Simulation summary

Compound	Space group	Case	Method	Remark	Mean electron mass [m_e]	observed
ordered Hf0.75Zr0.25O2	Amm2, orthorhombic	uniaxial strain ∥ [010]: -2.4%	DFT (PBE)	-	0.93	-
ordered Zr0.5Ti0.5O2	P-4m2, tetragonal	at a pressure of 2 GPa	DFT (PBE)	doubtful	1.07	-
Li3VO4	Pmn21	at 6 GPa	DFT (PBE)	doubtful	8.74	-
K3Ta2NbO9	P4/mmm, tetragonal	-	DFT (PBEsol)	-	0.40	-
α-Ga2O3	-	-	DFT (LDA)	-	0.23	Ga2O3 (alpha (corundum, rhombohedral), R-3c): electron mass 0.316 m_e (film, along c, infrared ellipsometry)
SbI3	P6_3, hexagonal	uniaxial strain ∥ [11-20]: -3.6%	rev-vdW-DF2	-	0.43	-
ordered TlGaS0.75Se1.25	P3m1, trigonal	-	r2SCAN+D3(BJ)	-	0.07	-
AsSbCl3I3	P3, trigonal	-	PBE+D3(BJ)	doubtful	1.24	-
ordered Ti0.75Zr0.25O2	P-4m2, tetragonal	-	DFT (r2SCAN)	-	0.90	-
ordered Sc0.5Al0.25Ga0.25N	P3m1, trigonal	ε = -3.6% along [1-100], all other strain components zero	DFT (PBEsol)	-	0.31	-
ZnScGaO4	R3m, rhombohedral	-	DFT (PBEsol)	-	0.33	-
MgGeO2	C2/m, monoclinic	-	DFT (LDA)	doubtful: the k-points may have missed a band edge, or a crossing of bands	0.57	-
Bi5SbSe4Te5	Cm, monoclinic	-	PBE+D3	doubtful: the gap is so narrow that the bands may be inverted	0.18	-
AgH4YO4	P2/m, monoclinic	-	PBE+D3(BJ)	-	0.43	-
ZnGeO2	P4/nmm, tetragonal	-	rev-vdW-DF2	-	0.50	-
GeSc2S4	I-4m2, tetragonal	-	DFT (PBE)	-	0.43	-
ordered Ge2.5Si0.5N4	I-4, tetragonal	biaxial ε∥ = -1.2%, (001) plane	DFT (LDA)	-	0.28	-
InGaAl2O6	P-3m1	-	DFT (PBEsol)	-	0.28	-
GeSi5C6	P31m, trigonal	biaxial ε∥ = -0.5%, (10-10) plane	DFT (PBE)	-	0.37	-
MgCu2O4	I4_1/a, tetragonal	at a pressure of 3 GPa	WC	-	2.00	-
AgLi3H8N4	I-4, tetragonal	biaxial ε∥ = -1.5%, (001) plane	revPBE	-	0.54	-
ordered Cd0.2Zn0.8Se	I-4m2, tetragonal	biaxial ε∥ = -2%, (100) plane	PBE+D3	-	0.09	-
ScYAl2O6	P-3m1, trigonal	biaxial ε∥ = -3%, (0001) plane	GLLB-SC	-	0.47	-
LaYAl2O6	P4/mmm	-	DFT (r2SCAN)	-	0.51	-